rhombohedral zinc metastannate (ZnSnO3) (R32) by TASK → theoretical Eg (direct) 2.783 eV [measured: ZnSnO3 (R-3): band gap 3.7 eV (powder, optical absorption)]
As2Se3 (P-3m1), +0.8% biaxial strain in the (0001) plane by B1WC → theoretical Eg (direct) 1.129 eV [measured: unstrained As2Se3 (phase not stated): smallest direct gap 2.2 eV (single crystal, optical absorption and photoconduction)]
rhombohedral ordered Mg0.2Cd0.8Te (R3m), [1-100] axis strained uniaxially by +2.25% by HSE06 → theoretical Eg (direct) 1.631 eV, elastic strain energy 2.258 meV/atom, uniaxial normal stress (compression negative) 0.934 GPa
orthorhombic RbTe (Pbam) by PBEsol → theoretical Eg (direct) 0.952 eV
cubic indium phosphide (F-43m) by PBE0-1/3 → theoretical Eg (direct) 2.528 eV [measured: band gap 1.42 eV (Varshni fit to 0 K)]
orthorhombic Ga2Al2N3As (Cmm2) by LAK (remark: doubtful: the gap is so narrow that the bands may be crossed or inverted) → theoretical Eg (direct) 0.166 eV
4H-gallium selenide, [11-20] axis strained uniaxially by +1% by RS-DDH → theoretical Eg (direct) 1.796 eV [measured: GaSe (P63mc): band gap 3.5 eV (film, 1 layer, 77 K, scanning tunnelling spectroscopy)]
Sr4GeSI2 (P2/m) by r2SCAN → theoretical Eg (direct) 0.336 eV
stannite CuZn2GaS4 by MN15 → theoretical Eg (direct) 4.332 eV
TlBiSTe (R3m) by DD-RSH-CAM → theoretical Eg (direct) 0.868 eV
Pb4HgZnTe6 (P3m1) by B3LYP → theoretical Eg (direct) 1.364 eV
monoclinic CsKAuP (P21/m) by TASK → theoretical Eg (direct) 1.531 eV